According to DD-RSH-CAM, as a correction to r²SCAN, the (10-14) surface plane of YSc(BO3)2 (space group R-3, No. 148) (remark: about 0.9 eV more on a face of like energy) has an ionisation energy by DD-RSH-CAM of 9.22 eV and an electron affinity by DD-RSH-CAM of 0.37 eV.
At the DD-RSH-CAM, as a correction to r²SCAN level, the (101) surface plane of Rb3LuH6 (space group P2_1/c, No. 14) (remark: about 1.0 eV more on a face of like energy) shows an ionisation energy by DD-RSH-CAM of 5.74 eV and an electron affinity by DD-RSH-CAM of -0.28 eV.
According to DD-RSH-CAM, as a correction to r²SCAN+rVV10, the (11-1) surface plane of BiScO4 (space group P2/c, No. 13) (remark: a learned potential puts a cut that couldn't be used 0.09 J/m² lower) has an ionisation energy by DD-RSH-CAM of 9.26 eV and an electron affinity by DD-RSH-CAM of 5.42 eV.
At the DD-RSH-CAM, as a correction to r²SCAN+rVV10 level, the (0001) surface plane of Pb2Sb3O9Br (space group P-3, No. 147) shows an ionisation energy by DD-RSH-CAM of 8.16 eV and an electron affinity by DD-RSH-CAM of 4.30 eV.
At the DD-RSH-CAM, as a correction to r²SCAN level, the (0001) surface plane of ilmenite-type CaSnO3 shows an ionisation energy by DD-RSH-CAM of 6.12 eV and an electron affinity by DD-RSH-CAM of -0.20 eV. In the lab, CaSnO3 (Pnma) shows an ionisation energy of 8.207 eV (film, 17 nm, in situ UPS).
According to DD-RSH-CAM, as a correction to r²SCAN+rVV10, the (010) surface of TlIn3O3(OH)5F (space group Pmn21) has an ionisation energy by DD-RSH-CAM of 10.28 eV and an electron affinity by DD-RSH-CAM of 6.33 eV.
According to DD-RSH-CAM, as a correction to r²SCAN+rVV10, the (001) surface plane of Y2O2(CO3) (space group C2/c, No. 15) has an ionisation energy by DD-RSH-CAM of 8.24 eV and an electron affinity by DD-RSH-CAM of 0.34 eV.
At the DD-RSH-CAM, as a correction to r²SCAN+rVV10 level, the (001) surface of RbW2O4F5 (space group P2/c) shows an ionisation energy by DD-RSH-CAM of 11.95 eV and an electron affinity by DD-RSH-CAM of 5.20 eV.
According to DD-RSH-CAM, as a correction to r²SCAN+rVV10, the (001) surface plane of CsAl2SbTe2 (space group P-4m2, No. 115) has an ionisation energy by DD-RSH-CAM of 2.00 eV and an electron affinity by DD-RSH-CAM of -0.08 eV.
At the DD-RSH-CAM, as a correction to r²SCAN+rVV10 level, the (100) surface plane of HgGa2S4 (space group I-4, No. 82) (remark: about 0.4 eV less on a face of like energy) shows an ionisation energy by DD-RSH-CAM of 7.73 eV and an electron affinity by DD-RSH-CAM of 4.48 eV.
According to DD-RSH-CAM, as a correction to r²SCAN+rVV10, the (001) surface plane of Ca3Cd7(OH)10Cl10 (space group P2/m, No. 10) has an ionisation energy by DD-RSH-CAM of 10.21 eV and an electron affinity by DD-RSH-CAM of 5.82 eV.
At the DD-RSH-CAM, as a correction to r²SCAN level, the (001) surface plane of KLiO (space group P4/nmm, No. 129) shows an ionisation energy by DD-RSH-CAM of 2.80 eV and an electron affinity by DD-RSH-CAM of -3.64 eV.